When NdPO4 (P21/c) is measured, the formation enthalpy is -1965 kJ/mol (monazite, powder, 298.15 K, high temperature drop solution calorimetry). According to r2SCAN0, monazite-(Nd) (neodymium phosphate) has an enthalpy of formation of -3.36 eV/atom.